Computed values

- Ga4ZnP4S (space group R3m): HSE06 computed band-gap energy 2.30 eV
- AlMg2Si (space group Amm2): HISS computed band-gap energy 0.00 eV
- GePb3C3Sn (space group Amm2): HISS computed band-gap energy 0.00 eV
- fluorite-type barium fluoride: DD-PBE0 computed band-gap energy 11.38 eV [experimental value: band gap = 10.5 eV]
- ordered ZnS0.4Se0.2Te0.4 (space group I-4m2): PBEsol computed band-gap energy 0.98 eV
- ordered Mg0.25Zn0.75Se0.75Te0.25 (space group P3m1), +1% biaxial strain parallel to (11-20): WC computed band-gap energy 0.43 eV
- Al7As5Sb2 (space group R3m): vdW-DF3-opt2 computed band-gap energy 0.59 eV
- LaH2Br (space group R-3m), at 6 gigapascals: rVV10 computed band-gap energy 2.41 eV
- Nb2Pt (space group I4/mcm), at 9 GPa: r2SCAN computed band-gap energy 0.00 eV [experimental value: Nb2Pt (P42/mnm) at ambient pressure: band gap = 0 eV (a metal, no gap)]
- Cr3Si-type V3Ge, -1.2% [110] uniaxial strain: PBEsol+DMFT computed band-gap energy 0.00 eV [experimental value: unstrained V3Ge (Pm-3n): band gap = 0 eV (a metal, no gap)]
- stannite-type CZGSe, +1% biaxial strain parallel to (001): TASK computed band-gap energy 0.40 eV [experimental value: unstrained Cu2ZnGeSe4 (tetragonal): band gap = 1.63 eV]
- Al2Au2MgBa (space group P-3m1): HISS+SOC computed band-gap energy 0.00 eV
- Pt3NiTa6 (space group Amm2), +1.5% biaxial strain parallel to (100): r2SCAN computed band-gap energy 0.00 eV
- PbHgTe2 (space group P-4m2): HSE06 computed band-gap energy 0.44 eV
- PtLi2K2O4 (space group C2/m), uniaxially strained by +1% along [001], zero transverse strain: HSE06 computed band-gap energy 3.14 eV
- SrCa3Zn2 (space group P4/mmm): HSE06 computed band-gap energy 0.00 eV
- Ga3NO3 (space group R-3m): optB86b-vdW computed band-gap energy 1.94 eV
- ordered In0.875Al0.125 (space group Fm-3m): r2SCAN computed band-gap energy 0.00 eV
- SnZnSc2O6 (space group R3), +1% [0001] uniaxial strain: evGW0@r²SCAN computed band-gap energy 5.33 eV
- AuGaS2 (space group R-3m): LDA computed band-gap energy 0.45 eV
- CuAl2O4 (space group Fd-3m): r2SCAN computed band-gap energy 0.00 eV
- W3ZrO8 (space group P1): PBEsol computed band-gap energy 0.00 eV
- L12 Mn3Ge (space group Pm-3m), +2.4% uniaxial strain along [001], other dimensions held: SCAN+rVV10 computed band-gap energy 0.00 eV [experimental value: unstrained Mn3Ge (phase not stated): band gap = 0 eV (a metal, no gap)]
- SnPb4Se2Te3 (space group R3m), -4.5% biaxial strain parallel to (0001): HSEsol+SOC computed band-gap energy 0.00 eV
- GaIn2Sb3 (space group I-4m2): HSE06 computed band-gap energy 0.26 eV
- ordered Sn0.2Si0.8C (space group I-4m2): LDA computed band-gap energy 1.10 eV
- CuNi2FeN (space group P4/mmm): HSE06 computed band-gap energy 0.00 eV
- Zn2AuMg (space group I4/mmm): HSE06 computed band-gap energy 0.00 eV
- ordered Sc0.5Al0.5N (space group Cm), constrained to the ScGaN2 lattice: MS1 computed band-gap energy 2.79 eV
- CuK4RbO2Te (space group P4/mmm), constrained to the RbK4CuO2Se lattice: DD-r²SCANH computed band-gap energy 3.83 eV
- InAgMg2Se4 (space group I-42m), at 4 gigapascals: r²SCAN0 computed band-gap energy 3.33 eV
- ordered CsBeBr2.5Cl0.5 (space group Cm): HSE06 computed band-gap energy 5.81 eV